- Co2P2O7 [C2/m], (110) surface, 10.0 Å film: r²SCAN+rVV10 largest spin moment on one atom 2.688 μB
- Mg₃Cd₃Zn₂O₈ (magnesium cadmium zinc oxide) [C2/m]: DFT-r2SCAN lattice constant a 20.40 Å, lattice constant b 3.097 Å, lattice constant c 5.510 Å
- Cu₂SrSiS₄ (100) surface [I4̄2m], 12.3 Å thin film: DFT-HSE06 calculated smallest direct gap 2.608 eV; vs measured: bulk Cu2SrSiS4 (P31): smallest direct gap 3.4 eV (powder, diffuse reflectance)
- CuAg₅Sn₂Sb₂ (copper silver tin antimonide) [Pm]: DFT-PBEsol volume 20 Å³ per atom
- B-V₂O₅, rhodium dopant on a vanadium site, dopant: Rh, 12.5%: DFT-r2SCAN lattice constant a 12.03 Å, lattice constant b 4.646 Å, lattice constant c 5.281 Å, mean distance from the doped site to its 3 nearest neighbours 1.906 Å, change in volume per atom 0.798 %
- ScSbSe, slab cut parallel to the (110) plane, ca. 11 Å thick, in the ordered crystal's own setting: DFT-HSE06 calculated band gap 0.0 eV
- AuAl [Pnma], (010) surface, 3.5 Å film: DFT-HSE06 work function 4.4 eV
- Bi₄Sb₂SeTe₈ [Cm], 2D slab, layer count 2: r²SCAN+D3(BJ) (remark: doubtful) ionization energy 5.3 eV
- UBi2O6 [P-3m1], (10-10) surface, 10.0 Å film: DFT-HSE06 mean distance to the nearest neighbour 2.096 Å, distance between the film's outermost nuclei 8.852 Å, shortest distance between two atoms 1.914 Å
- NaAg3ZrSe2S2 [Cmm2]: GAM formation energy -0.6 eV per atom
- AuSnBi₂ intermetallic [Pmmn]: mBEEF calculated band gap 0.0 eV
- PbGeI₄ [C2/m], 2D slab, layer count 3: HISS+SOC calculated smallest direct gap 2.565 eV